DFT results

Calculations on Sm3RuO7 (Amm2) with r²SCAN yield a V/N of 13.5 Å^3/atom. Experimentally, Sm3RuO7 (Cmcm) has a volume of 13.29 Å³/atom (220 K, diffraction). With r²SCAN, we obtain for B20 RuSi a V/N of 13.0 Å^3/atom. With r²SCAN, we obtain for Ba2Cu2RhF12 (#2) a V/N of 13.4 Å^3/atom. Calculations on Ge2As2Se5 (#164) with r²SCAN+rVV10 yield a V/N of 22.6 Å^3/atom. Calculations on Pb5Zr3Ti2O15 (#8) with r²SCAN yield a V/N of 13.8 Å^3/atom. Calculations on CeMnAsO (#129) with r²SCAN yield a V/N of 18.5 Å^3/atom. Calculations on NaSc(BH4)4 (#63) with r²SCAN yield a V/N of 9.7 Å^3/atom. Calculations on hexagonal Y2O2S (#164) with r²SCAN yield a V/N of 16.4 Å^3/atom. Calculations on Mg2Ni3P (#166) with r²SCAN yield a V/N of 12.6 Å^3/atom. Calculations on GaMo4Te4Se4 (#216) with r²SCAN yield a V/N of 23.8 Å^3/atom. Experiment gives it a volume of 23.03 Å³/atom (diffraction). With r²SCAN, we obtain for Mg31ZnO32 (#221) a V/N of 9.3 Å^3/atom. Calculations on K2NbBr4Cl2 (#12) with r²SCAN+rVV10 yield a V/N of 29.3 Å^3/atom. Calculations on BaNi3V2O8(OH)2 (#166) with r²SCAN+U yield a V/N of 11.6 Å^3/atom. Measurements on BaNi3V2O8(OH)2 (C2/m) find a volume of 11.60 Å³/atom (293 K, diffraction). With r²SCAN, we obtain for Gd4GeO8 (#62) a V/N of 14.1 Å^3/atom. Calculations on NaZr2VF11 (#12) with r²SCAN+U yield a V/N of 14.5 Å^3/atom. With r²SCAN, we obtain for SrS3 (#113) a V/N of 22.6 Å^3/atom. With r²SCAN, we obtain for Y2CuB4O10 (#14) a V/N of 9.1 Å^3/atom. With r²SCAN+U, we obtain for Ba4CaMn2MoO12 (R3m) a V/N of 14.4 Å^3/atom. With r²SCAN, we obtain for Zn2AlCr3Se8 (#166) a V/N of 21.0 Å^3/atom. Calculations on Sc2(CN2)3 (#167) with r²SCAN yield a V/N of 13.5 Å^3/atom. Calculations on FeBr3 (#148) with r²SCAN+U+rVV10 yield a V/N of 27.5 Å^3/atom. Calculations on BaZrO3 (#140) with r²SCAN yield a V/N of 14.9 Å^3/atom. Experiment gives BaZrO3 (Pm-3m) a volume of 14.73 Å³/atom (diffraction). Calculations on MgPSe2S (#12) with r²SCAN+rVV10 yield a V/N of 23.0 Å^3/atom. With r²SCAN, we obtain for SrSnTeO6 (#149) a V/N of 14.6 Å^3/atom.